Task: estimate the HLE17 result for hexagonal ZnTe (P6422) (-2.4% biaxial strain in the (11-20) plane).
Answer: CBM effective mass 0.09 m0
As measured, unstrained ZnTe (cubic, F-43m) has an electron mass of 0.122 m_e.

Task: estimate the vdW-DF-cx result for hexagonal Ta6FeP2 (P-62m) (+3.38% shear strain between [1-100] and [11-20]).
Answer: average DOS within approximately ±0.2 eV of the Fermi level 0.685 states/eV per atom

Q: What does HSE12s give for L12 USn3 (remark: not the ground state; doubtful)?
A: The spin polarization P close to the Fermi level is 10.52 % and the largest local magnetic moment (spin contribution) is 2.692 μB.

Task: estimate the LDA result for tetragonal NbMoCo6 (P4/mmm).
Answer: calculated VBM–CBM gap 0.00 eV

Q: What does r2SCAN+D3(BJ) give for trigonal WMo2Se4Te2 (P3m1) (+1.2% uniaxial strain along [11-20])?
A: The CBM effective mass is 0.66 m0.

Task: estimate the PBEsol result for tetragonal Zn2TeSe (P-4m2).
Answer: formation enthalpy -0.51 eV atom⁻¹

Task: estimate the r2SCANh result for triclinic IF3 (P-1).
Answer: calculated VBM–CBM gap 2.97 eV

Task: estimate the r2SCAN result for ZnSiO3 (Ibam) (+2% uniaxial strain along [001], other dimensions held).
Answer: low-frequency dielectric constant 5.4

Q: What does PBEsol give for tetragonal Zr2Ge (P4/nmm)?
A: The average DOS within approximately ±0.2 eV of the Fermi level is 0.607 states/eV per atom, the GH is 62.27 GPa, the E_VRH is 160.3 GPa, the C11 is 168.1 GPa, the C12 is 120.0 GPa and the C13 is 70.40 GPa.

Q: What does PET-OMat-S (machine-learned potential) give for tetragonal Y4SiSe3 (I4/mmm)?
A: The mean atomic volume is 24.3 Å³/atom.

Task: estimate the MACE-MPA-0 (machine-learned potential) result for tetragonal ScIrFeB2 (I-4m2).
Answer: mean atomic volume 11.4 Å³/atom

Task: estimate the SevenNet-l3i5 (machine-learned potential) result for monoclinic Mn3Cd11 (C2/m).
Answer: lowest optical phonon frequency at Γ (imaginary shown as negative) 27.73 cm⁻¹

Q: What does r2SCAN give for CuAl2-type Fe2B?
A: The mean atomic volume is 9.1 Å³/atom.
In the lab, it shows a volume of 9.24 Å³/atom (diffraction).

Q: What does rVV10+U give for tetragonal Sm2ZnSi (P4/mmm)?
A: The calculated VBM–CBM gap is 0.00 eV.

Task: estimate the r2SCAN result for HfZrPt2Pd4 (P4/mmm).
Answer: reflectance at 589 nm 62.15 %, real refractive index (589 nm) 6.244, extinction coefficient k at 589 nm 3.677, real refractive index (193 nm) 1.139 and extinction coefficient k at 193 nm 2.196

Q: What does HSE06 give for wolframite-type ZnMoO4 (remark: doubtful: two programs disagree under PBEsol)?
A: The extinction coefficient k at 193 nm is 1.444.

Q: What does r2SCAN give for Fe7Mn3PdNi3 (P4mm)?
A: The total magnetic moment per atom is 2.40 μB/atom.

Q: What does PBEsol give for trigonal Hf2VS2Se4 (P-3m1) (+1.6% uniaxial strain along [0001], other dimensions held)?
A: The average DOS within approximately ±0.2 eV of the Fermi level is 0.229 states/eV per atom, the spin polarization P close to the Fermi level is 77.51 % and the largest local magnetic moment (spin contribution) is 1.489 μB.

Task: estimate the AM05 result for rhombohedral Co4NiCu3 (R-3m).
Answer: total magnetic moment per atom 0.88 μB/atom

Task: estimate the HSE06 result for hexagonal Ti6CoS2 (P-62m).
Answer: average DOS within approximately ±0.2 eV of the Fermi level 0.367 states/eV per atom

Q: What does M06 give for monoclinic Bi2WO6 (C2/m)?
A: The calculated direct gap Eg,dir is 3.907 eV.

Task: estimate the r2SCAN result for monoclinic SnGeO4 (P21/c).
Answer: hole effective mass (harmonic mean over directions) 1.440 m0

Q: What does PBEsol+SOC give for FeIr2Co (Pmmn)?
A: The average DOS within approximately ±0.2 eV of the Fermi level is 1.260 states/eV per atom, the largest local magnetic moment (spin contribution) is 1.899 μB and the largest absolute orbital contribution to an atom's magnetic moment is 0.097 μB.

Q: What does LDA give for hexagonal YRu2Cd3 (P6/mmm)?
A: The calculated VBM–CBM gap is 0.00 eV.

Q: What does TM give for orthorhombic AuAgPdSn (Ama2)?
A: The average DOS within approximately ±0.2 eV of the Fermi level is 0.388 states/eV per atom.

Q: What does rev-vdW-DF2 give for trigonal TiReS4 (P-3m1) (at 1 GPa)?
A: The dilatation ΔV/V is -2.168 %.

Q: What does PBEsol+D3(BJ) give for BaS (Pm-3m)?
A: The mean atomic volume is 26.0 Å³/atom.
As measured, BaS (Fm-3m) has a volume of 32.58 Å³/atom (diffraction).

Task: estimate the PET-OMAD-S (machine-learned potential) result for Cu2SiP2 (I-42d) (remark: without LO-TO splitting).
Answer: maximum zone-center phonon frequency (no LO-TO splitting) 522 cm⁻¹

Task: estimate the PET-OMAD-S (machine-learned potential) result for Hf3Sb4 (I4/mmm) (remark: without LO-TO splitting).
Answer: maximum zone-center phonon frequency (no LO-TO splitting) 176 cm⁻¹

Q: What does HSE06 give for trigonal HfZrNi4 (P-3m1)?
A: The calculated VBM–CBM gap is 0.00 eV.

Task: estimate the r2SCAN result for hexagonal Na2NbVS4 (P-6m2).
Answer: C33 154.2 GPa, C44 47.25 GPa, Poisson's ratio νH in the Hill approximation 0.225, isotropic aggregate VP 6.371 km/s, transverse elastic wave velocity in the polycrystal 3.794 km/s and Debye temperature ΘD from the average sound velocity 484.3 K

Q: What does HSE06 give for rhombohedral RbYBiH (R3m) (on the lattice of RbInBiH)?
A: The calculated VBM–CBM gap is 2.12 eV.